At the HSE06 level, a (010)-oriented surface of Na₂S (sodium sulfide) (Pnma, No. 62) (6.5 Å film) shows a VBM depth below vacuum of 4.76 eV.
At the PBE level, the zinc-blende CdTe(110) surface (11.7 Å film) shows a VBM depth below vacuum of 5.28 eV. As measured, the (110) surface of CdTe (F-43m) has an ionisation energy of 5.78 eV ((110) face).
According to PBE+D3(BJ), a (100)-oriented surface of HgZn₂Se₃ (mercury zinc selenide) (Imm2, No. 44) (8.2 Å film) has a VBM depth below vacuum of 5.53 eV.
According to LDA, the (11-20) surface of NaYAsBr (R3m) (8.2 Å film) has a VBM depth below vacuum of 4.47 eV.
At the LDA level, the (110) surface of TiSnS4 (Imma) (5.0 Å film) shows a VBM depth below vacuum of 6.20 eV.
At the PBE level, the zinc-blende GaN(110) surface (F4̄3m, No. 216) (8.0 Å film) shows a VBM depth below vacuum of 5.71 eV. When GaN (P63mc) is measured, the ionisation energy is 7.5 eV (p-type; sum of electron affinity and band gap).
According to PBE+rVV10L, the Ge₂Sb₂Te₅(010) surface (Cm, No. 8) (6.0 Å film) has a VBM depth below vacuum of 4.32 eV.
According to HSE06, the anatase TiO₂(110) surface (4.0 Å film) has a VBM depth below vacuum of 6.97 eV. In experiments on TiO2 (anatase, I41/amd), the ionisation energy is 7.3 eV (valence band maximum relative to vacuum).
According to PBEsol, a (001)-oriented surface of LuAgSe₂ (lutetium silver selenide) (P2₁2₁2₁, No. 19) (6.7 Å film) has a VBM depth below vacuum of 6.08 eV.
At the rVV10 level, a two-dimensional crystal of MnCl₃ (manganese chloride) (P3₂12, No. 153) (1 layer) (remark: not the ground state) shows a VBM depth below vacuum of 6.76 eV.
According to SCAN, a (112̄0)-oriented surface of CuCrS₂ (copper chromium sulfide) (R3m, No. 160) (6.9 Å film) has a VBM depth below vacuum of 5.09 eV.
According to PBEsol, the (11-20) surface of ZnInAlO4 (R3m) (4.9 Å film) has a VBM depth below vacuum of 5.66 eV.
At the optB88-vdW level, a two-dimensional crystal of Ge₄H shows a VBM depth below vacuum of 4.59 eV.
According to PBEsol, a two-dimensional crystal of ordered GaSe₀.₁₂₅S₀.₈₇₅ (remark: doubtful) has a VBM depth below vacuum of 6.21 eV.
According to HSE06+D3(BJ), a Ge substitutional on Al in a sheet of AlCl₃ (aluminum chloride) (25% Ge) has a VBM depth below vacuum of 6.92 eV.
At the PBE level, the (110) surface of SnS2 (Pa-3) (4.5 Å film) shows a VBM depth below vacuum of 6.10 eV. Measurements on SnS2 (P-3m1) find an ionisation energy of 6.44 eV (single crystal, 300 K, slight surface contamination, possible band bending, XPS).